Formula  Symmetry  Case  Method  Remark  Result  measured
HfSSe  P21/m  +1.6% uniaxial strain along [001], other dimensions held  GW (G0W0@PBE)  -  computed band gap 1.35 eV  -
trigonal Cu2InAlO4  P-3m1  -  RPBE  -  computed smallest direct gap 1.102 eV  -
rhombohedral CsZnAs3O6  R3  -  r2SCAN  -  volume 18.5 Å³/atom  -
tetragonal Th2SbN2  I4/mmm  biaxial ε∥ = -3%, (001) plane  PBEsol  without LO-TO splitting  top optical phonon 598 cm-1  -
alpha-quartz SiO2  P3121  +1% biaxial strain in the (0001) plane  PBE+D3(BJ)  -  volume 12.8 Å³/atom  unstrained SiO2 (P3121): volume = 12.62 Å³/atom (diffraction)
YSc2AlN4  Cm  +1.5% biaxial strain in the (100) plane  PBEsol  doubtful: the gap is so narrow that the bands may be inverted  mean electron mass 0.26 m_e  -
trigonal BaCaSb4O12  P-31m  -  PBE  -  energy of formation -1.64 eV/atom  -
trigonal AuInSn2  P-3m1  -  r2SCAN  -  density of states within about 0.2 eV of the Fermi level 0.325 states/eV per atom; mean Fermi velocity 9.659 10⁵ m/s  -
orthorhombic Zr2TaNb2N5  Imm2  -  r2SCAN  -  longest distance from N to its first shell of neighbours 2.306 Å  -
trigonal CdHgZnS3  P3m1  -  PBE  -  computed smallest direct gap 0.627 eV  -
rhombohedral IrCu2Al  R3m  -  r2SCAN  -  volume 12.8 Å³/atom  -
rhombohedral ScInN2  R-3m  external pressure of 4 GPa  PBEsol  -  volume 11.7 Å³/atom  -
orthorhombic GeSiO4  Cmmm  uniaxial [100] strain of +1.5%, laterally clamped  PBE  -  lowest optical phonon at the zone centre (negative if imaginary) 191.1 cm⁻¹; mean electronic relative permittivity 3.978  -
Ga5AlP2As4  R3  -  PET-OMAD-S+D3(BJ) (machine-learned potential)  -  bulk modulus 75 GPa  -
tetragonal TeMoO6  P4/mmm  -  CHGNet 0.3.0 (machine-learned potential)  -  lowest optical phonon at the zone centre (negative if imaginary) -158.4 cm⁻¹  -
CdCuO2  P-4m2  -  SevenNet-l3i5 (machine-learned potential)  -  volume 12.3 Å³/atom  -
InGaAsSb  Pmm2  -  PBE  -  lowest optical phonon at the zone centre (negative if imaginary) 49.50 cm⁻¹  -
orthorhombic ZnGeO2  Cmc21  external pressure of 4.5 GPa  GW (G0W0@PBE)  -  computed band gap 2.31 eV  -
hexagonal tantalum(IV) telluride  P63/mmc  -  LDA  -  computed band gap 0.00 eV  TaTe2 (C2/m): band gap = 0 eV (metallic, no gap)
rhombohedral Cu3InAlO6  R3m  -  SevenNet-l3i5 (machine-learned potential)  without LO-TO splitting  top optical phonon 567 cm-1  -
orthorhombic ZrSnSe4  Imma  -  MS2  doubtful: it includes the strain energy of another functional's geometry  energy of formation -0.85 eV/atom  -
tetragonal ReMoO6  P4/mmm  external pressure of 2.5 GPa  PBE+U  -  density of states within about 0.2 eV of the Fermi level 0.168 states/eV per atom  -
monoclinic CsCdI2Br  C2  -  LDA  -  energy relative to the Pmmm order 7.412 meV/atom  -
tetragonal CGSe  P4/mmm  +3% strain applied along the [001] axis  PBEsol  -  density of states within about 0.2 eV of the Fermi level 0.420 states/eV per atom; mean Fermi velocity 7.337 10⁵ m/s; energy relative to the unstrained cell 6.165 meV/atom  -
monoclinic Li4MnTeO6  C2  -  PBE+U  -  lattice constant a 5.343 Å; lattice constant b 9.227 Å; lattice constant c 5.230 Å; β of the conventional cell 110.4 °  -
Ga  I-43d  -  SCAN  -  density of states within about 0.2 eV of the Fermi level 0.372 states/eV per atom  -
ThNiSn  F-43m  -  r2SCAN  -  lattice constant a 6.561 Å; density 9.628 g/cm³; mean distance to the nearest neighbour 2.841 Å  a = 6.544 Å (diffraction)
cubic YScN2  Fd-3m  -  LDA  doubtful: it includes the strain energy of another functional's geometry  energy of formation -2.23 eV/atom  -
In2AlSb3  I-4m2  +1% biaxial strain in the (001) plane  PET-OMat-S (machine-learned potential)  -  energy relative to the unstrained cell 1.118 meV/atom; mean in-plane stress, positive in tension 0.522 GPa  -
trigonal TiWN  P3m1  uniaxial [0001] strain of +3%, laterally clamped  PBE  -  computed band gap 0.00 eV  -
indium(II) selenide  -  two-dimensional (2D) nanosheet, biaxial in-plane strain ε = -0.5%  r²SCAN+D4  -  energy relative to the unstrained cell 0.477 meV/atom; mean in-plane stress, positive in tension -0.389 N/m  -
monoclinic ScVMo2  P2/m  biaxial ε∥ = -1.5%, (010) plane  PBEsol  -  lowest optical phonon at the zone centre (negative if imaginary) 130.5 cm⁻¹  -